1. monoclinic Hf5Te (space group C2/m): r2SCAN meta-GGA heat of formation -0.15 eV atom⁻¹
2. CuAu-ordered InGaSb2, C substitutional on Sb: the study of a defect (r2SCAN+rVV10, against HSE06's band edges) ΔE_f of the defect at midgap under optimal growth conditions for its formation 2.43 eV
3. tetragonal Ba2AuScO4 (space group P4/mmm), start: r²SCAN: GW (G₀W₀@r2SCAN) computed VBM–CBM gap 3.47 eV
4. trigonal FeCo6Ga5 (0001) surface (space group P-3m1): r2SCAN meta-GGA surface formation energy 1.74 J/m2
5. orthorhombic Ni7Pt3 (space group Pmm2), He interstitial defect: r2SCAN meta-GGA binding energy for single-He insertion -4.09 eV, volume occupied by a single inserted He atom 8.4 Å3, net cell magnetic moment change ΔM for one added He atom -0.13 μ_B
6. monoclinic AgSbS2 (101) surface (space group C2/c): r2SCAN meta-GGA valence band maximum below the vacuum level 5.26 eV
7. Ca2MgTeO6 (space group P21/c), (010) surface: r2SCAN+rVV10 surface formation energy 1.65 J/m2
8. CaAl(HAsO4)(AsO4)·2H2O (space group P21), (001) surface: r2SCAN+rVV10 surface formation energy 0.60 J/m2
9. rhombohedral Zr3O (11-26) surface (space group R-3c): r2SCAN+rVV10 surface formation energy 2.24 J/m2
10. monoclinic BaPt2P3 (10-2) surface (space group P21/c): r2SCAN meta-GGA surface formation energy 0.92 J/m2
11. tetragonal Ba8HfTi7O24 (space group I4mm): HSE06 hybrid DFT total magnetic moment per atom 0.00 μB per atom
12. hexagonal CaIn2As2 (space group P63/mmc): r2SCAN meta-GGA heat of formation -0.78 eV atom⁻¹
13. monoclinic Sr3Si2As4 (space group C2/c): DD-r2SCANH with spin-orbit coupling bandgap difference (lowest direct − fundamental, DD-r2SCANH) 0.00 eV
14. perovskite TlCrO3: r2SCAN+U heat of formation -1.61 eV atom⁻¹
15. NbNi5Cu2 (space group I4/mmm): r2SCAN meta-GGA modulus of rigidity 85 GPa, E-modulus 225 GPa
16. Nb5B6 (space group Cmmm): r2SCAN meta-GGA crystal elongation from the Wulff construction 1.02, flatness of the Wulff construction 1.05, weighted surface energy of the Wulff shape 3.09 J/m2, formation energy of a 5 nm nanoparticle -0.578 eV atom⁻¹, Wulff shape sphericity Ψ 0.95
17. trigonal Ga2SeS (space group P3m1): rev-vdW-DF2 cell volume per atom 27.4 Å3/atom
18. α-SrSiO3 (space group C2/c): HSE06 hybrid DFT computed direct band gap 6.48 eV
19. CrNb3Se10 (space group Cm): r2SCAN+rVV10 computed VBM–CBM gap 0.00 eV
20. tetragonal LaMnCuP2 (116) surface (space group I-4m2): r2SCAN meta-GGA surface formation energy 0.95 J/m2
21. triclinic Sb8Se3S9 (001) surface (space group P-1): band alignment (HSE06, as a correction to r2SCAN+rVV10) CBM energy above the H⁺/H₂ level at pH 7 (HSE06) 0.13 eV, OER driving force of photogenerated holes at pH 7 from HSE06 0.26 eV, limiting overpotential available for splitting neutral water on the most stable crystal face at the HSE06 level 0.13 eV
22. orthorhombic NbRhP (112) surface (space group Pnma): r2SCAN meta-GGA E_vac − E_F 4.51 eV
23. tetragonal KCd2Sb2 (101) surface (space group P4/nmm): r2SCAN+rVV10 surface formation energy 0.44 J/m2
24. tetragonal KCuO (space group I4/mmm): r2SCAN+rVV10 cell volume per atom 19.1 Å3/atom; vs experimental value: volume 19.82 Å³/atom (diffraction)